crystal  symmetry  case  method  computed band gap [eV]  experiment
Ti$_4$MoIr$_3$  I4/mmm, no. 139  -  BLYP  0.0  -
Al$_2$PBi  I-42d, no. 122  -  LDA  0.9  -
Heusler Co$_2$MnGa  Fm-3m, no. 225  +1% biaxial strain in the (111) plane  r²SCAN  0.0  unstrained Co2MnGa (Fm-3m): band gap 0 eV (a metal, no gap)
Ga$_2$Al$_3$Sb$_3$As$_2$  Imm2, no. 44  -  DD-RSH-CAM  1.3  -
In$_4$GaBP$_6$  C222, no. 21  -  evGW0@r2SCAN  1.4  -
RbLiMgTe$_2$  I-4m2, no. 119  -  SCAN  2.9  -
InGa$_5$Sb$_6$  Pmm2, no. 25  -  B3PW91  0.8  -
CdPbGeO$_4$  Pmc2$_1$, no. 26  +1.6% biaxial strain in the (100) plane, other dimensions held  MN15-L  0.0  -
TlCdF$_2$Cl  P4mm, no. 99  -  LDA  2.1  -
KCaIrH6  F-43m  -  N12  3.2  -
Nb3Ru  Immm  -  optB88-vdW  0.0  -
Cs$_2$TlCl$_3$  Immm, no. 71  +1.5% biaxial strain in the (001) plane, other dimensions held  SCAN+rVV10  4.3  -
InAsO$_4$  C222$_1$, no. 20  -  r2SCAN+D3(BJ)-ATM  3.0  -
MoAlC  P4/nmm, no. 129  -  HSE  0.0  -
Y2Ge2O7  C2/m  -  GW (G0W0@r2SCAN)  6.5  -
Li$_2$Al$_2$Se$_3$Te  C2, no. 5  -  DD-PBE0  3.9  -
RbAgCaH4  I4mm  on the lattice of RbKCaH4  HISS+SOC  3.2  -
Pt$_2$InF$_8$  C2/m, no. 12  +3% biaxial strain in the (010) plane  MS-B86bl  0.0  -
ZrTaWMo  Pm  -  LDA  0.0  -
Y$_3$Lu$_3$WO$_{12}$  R3, no. 146  -  HSE  4.4  -
Sn$_2$Si$_5$Ge  Pm, no. 6  -  r2SCAN+rVV10  0.2  -
YGe2TaO8  I-4m2  -  DD-r2SCANH+SOC  6.3  -
pseudowollastonite-type SrSiO$_3$  -  +3.6% biaxial strain in the (001) plane  DD-r2SCANH  8.4  -
ZrNb5C6  P4/mmm  -  HSE12  0.0  -